Computed values

PET-MAD-S 1.6 (machine-learned potential) run on N₃NbSr₂ (C2/c) finished: volume = 17.6 Å³ per atom
r2SCAN+D3(BJ) run on C₂HCl₅ (Pnma), at 1 GPa finished: volume = 19.6 Å³ per atom
SevenNet-l3i5 (machine-learned potential) run on Au₄Mg₃ (Immm) finished: volume = 18.1 Å³ per atom
PET-OMat-S (machine-learned potential) run on zinc telluride (ZnTe) (R3m) finished: volume = 29.6 Å³ per atom; vs expt.: ZnTe (F-43m): volume 28.22 Å³/atom (diffraction)
DFT-r2SCAN run on CuIMgP (Pmm2) finished: volume = 25.8 Å³ per atom
DFT-r2SCAN run on Hg₄S₃Te₃Zn₂ (P3m1), at 3 GPa finished: volume = 26.9 Å³ per atom
DFT (LDA) run on platinum monoboride (PtB) (R3̄m) finished: volume = 11.2 Å³ per atom; vs expt.: PtB (P63/mmc): volume 9.91 Å³/atom (diffraction)
DFT-HSE06 run on Cl₆InK₄Tl (C2/m), +0.5% biaxial strain in the (010) plane finished: volume = 32.9 Å³ per atom
HSE06+D3 run on ordered W₀.₅Mo₀.₅S₂ (P6̄m2), P-6m2 order with 0% unlike pairs finished: volume = 17.8 Å³ per atom
DFT-r2SCAN run on Ca2Ni3As (R-3m) finished: volume = 15.9 Å³ per atom
DFT-PBEsol run on Co6Fe3Al2In (Immm), -2.25% uniaxial strain along [100] finished: volume = 11.6 Å³ per atom
PET-OMat-S (machine-learned potential) run on MgNSn₃ (Pm3̄m) finished: volume = 22.5 Å³ per atom
DFT-HSE06 run on Ca₂Sb₂Zn (C2/m) finished: volume = 27.6 Å³ per atom
DFT-PBEsol run on CsRbK2Pt2Te4 (C2), -1% biaxial strain in the (010) plane finished: volume = 33.4 Å³ per atom
r2SCAN+rVV10 run on MoPt₂Se₆ (C2/m) finished: volume = 21.6 Å³ per atom
r2SCAN+D3(BJ) run on 1T-TiTe2 (P-3m1), -3% biaxial strain in the (11-20) plane finished: volume = 25.8 Å³ per atom; vs expt.: unstrained TiTe2 (P-3m1): volume 26.76 Å³/atom (diffraction)
MACE-MPA-0 (machine-learned potential) run on NaNbSe₂ (P6̄m2) finished: volume = 21.0 Å³ per atom; vs expt.: NaNbSe2 (P63/mmc): volume 20.10 Å³/atom (diffraction)
DFT-PBEsol run on CoMoRu₃Ti₃ (P4mm), +1% biaxial strain in the (100) plane finished: volume = 14.0 Å³ per atom
DFT-r2SCAN run on Sr3Al2Ge2 (Immm), -1.5% biaxial strain in the (100) plane finished: volume = 27.6 Å³ per atom
rMS-RPBEl run on Ag₂HfRb₂Se₄ (C222) finished: volume = 32.3 Å³ per atom
SevenNet-0 (machine-learned potential) run on CdIn2SiO6 (R3), R3 order with 38% unlike pairs finished: volume = 11.7 Å³ per atom
DFT-HSE06 run on AlRhRuTi (F4̄3m) finished: volume = 13.6 Å³ per atom
DFT-r2SCAN run on ordered In₀.₂₅Ga₀.₂₅Al₀.₅P₀.₅Sb₀.₂₅As₀.₂₅ (Cm), -1% biaxial strain in the (010) plane finished: volume = 24.0 Å³ per atom
DFT-PBEsol run on indium monoselenide (InSe) (I4/mmm), +0.5% biaxial strain in the (001) plane finished: volume = 24.5 Å³ per atom
DFT-PBEsol run on Y6WS12 (R-3) finished: volume = 22.3 Å³ per atom
PET-OMat-S (machine-learned potential) run on Be₂S₅Se₂Zn₅ (R3m) finished: volume = 19.5 Å³ per atom
DFT-PBEsol run on LiLu₂NbO₆ (P2₁/c), -0.8% biaxial strain in the (010) plane finished: volume = 11.3 Å³ per atom
SevenNet-l3i5 (machine-learned potential) run on CdNi2Al (P4/mmm) finished: volume = 13.7 Å³ per atom
PBE+U run on FKNi₄O₅ (Cmmm) finished: volume = 11.6 Å³ per atom
DFT-PBEsol run on Cr₄V₃ (R3̄), at 2.5 GPa finished: volume = 11.7 Å³ per atom
PET-OMAD-S (machine-learned potential) run on AgPt₂Ru₃ (Cm) finished: volume = 14.4 Å³ per atom
r2SCAN+rVV10 run on CdO₂Sn (Pmn2₁), +1.5% uniaxial strain along [010] finished: volume = 15.6 Å³ per atom